chalcopyrite CuGaTe2 (I-42d): theory against experiment

Bulk modulus
- measured: 44 GPa (chalcopyrite)
- measured: 51.5 GPa (from speeds of sound)
- calculated, PBE+D3: 54.7 GPa
- calculated, DFT-HSE06: 51.6 GPa
- calculated, DFT-PBEsol: 56.18 GPa
- calculated, PBEsol, Reuss's bound at 300 K, on the crystal relaxed again in that: 54.2 GPa
- calculated, DFT-PBE: 47.6 GPa
- calculated, PBE0: 52.7 GPa
- calculated, PET-MAD-S 1.6 (machine-learned potential): 51.48 GPa
- calculated, DFT (LDA): 61.8 GPa
- calculated, revTPSS: 53.2 GPa
- calculated, DFT-r2SCAN: 55 GPa
- calculated, SCAN: 54.5 GPa
- calculated, PET-MAD, Reuss's bound at 300 K, on a structure that the potential relaxed and DFT didn't: 49.8 GPa
- calculated, RPBE: 41.4 GPa
- calculated, AM05: 53.4 GPa

Lattice thermal conductivity at 300 K
- measured: 5.5 W/(m K) (thermal conductivity, polycrystal, 97% dense, 300 K, absolute steady-state method)
- measured: 8 W/(m K) (thermal conductivity, polycrystal, 295 K, laser flash with Dulong-Petit heat capacity)
- calculated, Boltzmann equation in the hybrid HSE06: 9.9 W/(m K)
- calculated, Slack's formula on r²SCAN's elastic constants: 3.8 W/(m K)
- calculated, Boltzmann equation in the hybrid HSE06+D3, by the Boltzmann equation in HSE06: 13.93 W/(m K)
- calculated, DFT-r2SCAN: 12.21 W/(m K)
- calculated, Slack's formula on r²SCAN+rVV10's elastic constants: 3.5 W/(m K)
- calculated, PET-OMat-S (machine-learned potential): 8.013 W/(m K)
- calculated, Boltzmann equation in r²SCAN: 11.8 W/(m K)
- calculated, DFT-PBEsol: 13.11 W/(m K)
- calculated, Boltzmann equation in PET-OMAD (on a structure that the potential relaxed and DFT didn't), by the Boltzmann equation in a learned potential: 10 W/(m K)
- calculated, Boltzmann equation in r²SCAN+rVV10: 13.15 W/(m K)
- calculated, r²SCAN+rVV10: 13 W/(m K)
- calculated, Boltzmann equation in the hybrid HSE06, by the Boltzmann equation in HSE06: 9.92 W/(m K)
- calculated, Boltzmann equation in PBEsol: 12.9 W/(m K)
- calculated, Boltzmann equation in PET-MAD, on a structure that the potential relaxed and DFT didn't, by the Boltzmann equation in a learned potential: 12.2 W/(m K)

Young's modulus
- measured: 60.4 GPa (chalcopyrite, ultrasound)
- calculated, PBE+D3: 66.3 GPa
- calculated, DFT-PBE: 63.2 GPa
- calculated, DFT-HSE06: 69.1 GPa
- calculated, RPBE: 58.9 GPa
- calculated, MS2: 71.1 GPa
- calculated, AM05: 69.1 GPa
- calculated, PBE0: 70 GPa
- calculated, DFT-r2SCAN: 72 GPa
- calculated, BLYP: 56 GPa
- calculated, DFT (LDA): 75.1 GPa
- calculated, r²SCANh: 73.5 GPa
- calculated, vdW-DF2: 48.7 GPa
- calculated, DFT-PBEsol: 68.88 GPa
- calculated, PET-OMAD-S (machine-learned potential): 58.98 GPa

Mean speed of sound
- measured: 2.312 km/s (Debye average of the speeds of sound)
- measured: 2.364 km/s (polycrystal, 295 K, ultrasonic pulse-echo)
- calculated, DFT-r2SCAN: 2.41 km/s
- calculated, r²SCAN+rVV10: 2.4 km/s
- calculated, HSE06+D3: 2.387 km/s

Formation energy
- measured: -168.2 kJ/mol, or -0.4358 eV/atom (formation enthalpy)
- calculated, the RPA on formation and cohesion (on PBEsol's orbitals): -0.37 eV/atom
- calculated, PBE+D3: -0.201 eV/atom
- calculated, revPBE: -0.299 eV/atom
- calculated, optB86b-vdW: -0.232 eV/atom
- calculated, vdW-DF-cx: -0.211 eV/atom
- calculated, DFT-HSE06: -0.427 eV/atom
- calculated, RPBE: -0.294 eV/atom
- calculated, BEEF-vdW: -0.289 eV/atom
- calculated, rev-vdW-DF2: -0.241 eV/atom
- calculated, SCAN: -0.281 eV/atom
- calculated, DFT-PBE: -0.28 eV/atom
- calculated, DFT-r2SCAN: -0.346 eV/atom
- calculated, PBEsol+D3(BJ): -0.083 eV/atom
- calculated, rVV10: -0.241 eV/atom

Band gap
- measured: 1.24 eV (300 K, p-type)
- calculated, LDA (VWN): 0.17 eV
- calculated, DFT-PBE: 0.18 eV
- calculated, TASK: 1.09 eV
- calculated, DD-RSH-CAM with spin-orbit coupling: 1.47 eV
- calculated, PBE0: 1.91 eV
- calculated, DFT (LDA): 0.38 eV
- calculated, DFT-PBEsol: 0.35 eV
- calculated, mBJ: 1.12 eV
- calculated, MGGAC: 1.46 eV
- calculated, SCAN: 0.47 eV
- calculated, revPBE+D3(BJ): 0.46 eV
- calculated, PBEsol-1/2, on the r²SCAN+rVV10 structure: 1.19 eV
- calculated, HSE06, on the r²SCAN+rVV10 structure: 1.35 eV
- calculated, GW (G₀W₀@HSE06): 1.43 eV